PET-OMAD-S (machine-learned potential) run on In2N8Si3Zn3 [No. 6], -1.5% [100] uniaxial strain finished: average volume per atom = 11.5 Å3/atom
PBE run on C5NbTa2V2 [No. 8] finished: average volume per atom = 10.5 Å3/atom
PET-OMAD-S (machine-learned potential) run on As2BaGa2 [No. 14], biaxial ε_∥ = -1.5%, (010) plane finished: average volume per atom = 24.7 Å3/atom [experimental value: unstrained As2BaGa2 (P21/c): volume 25.62 Å³/atom (200 K, diffraction)]
PBEsol run on GePdRu [No. 194] finished: average volume per atom = 14.1 Å3/atom
rev-vdW-DF2 run on Al3Rh [No. 221] finished: average volume per atom = 14.5 Å3/atom
PBE run on CuPt-ordered AsGa2P finished: average volume per atom = 22.2 Å3/atom
r2SCAN+D3(BJ) run on HfO8Zr3 [No. 221] finished: average volume per atom = 10.9 Å3/atom
SevenNet-l3i5 (machine-learned potential) run on Co3GeNiSi3 [No. 6] (remark: doubtful: it relaxed to a cell whose proportions differ from the given one's by over 8%) finished: average volume per atom = 12.2 Å3/atom
PET-MAD-S 1.6 (machine-learned potential) run on Al2PAs [Cm] finished: average volume per atom = 21.7 Å3/atom
r2SCAN run on Rb2InCuCl6 [Fm-3m], +1.2% biaxial strain in the (001) plane finished: average volume per atom = 25.9 Å3/atom
PBEsol run on MoN2V [No. 156], P3m1 chemical order, 12% hetero-pairs finished: average volume per atom = 9.1 Å3/atom
LDA run on Sn [Imma], -4.5% biaxial strain in the (001) plane finished: average volume per atom = 25.2 Å3/atom [experimental value: unstrained Sn (I41/amd): volume 27.06 Å³/atom (298 K, diffraction)]
MACE-MPA-0 (machine-learned potential) run on ScInAlN3 [P3m1], -0.75% uniaxial strain along [11-20] finished: average volume per atom = 10.9 Å3/atom
MACE-MPA-0 (machine-learned potential) run on AgMn6N2Zn [No. 123], +1.6% [100] uniaxial strain finished: average volume per atom = 11.8 Å3/atom
LDA+SOC run on Sb [No. 221], under 3 GPa finished: average volume per atom = 27.2 Å3/atom [experimental value: Sb (Pm-3m) at ambient pressure: volume 31.55 Å³/atom (diffraction)]
PBE run on fluorite-type F2Mg [No. 225], under 8 GPa finished: average volume per atom = 9.7 Å3/atom [experimental value: F2Mg (P42/mnm) at ambient pressure: volume 10.88 Å³/atom (diffraction)]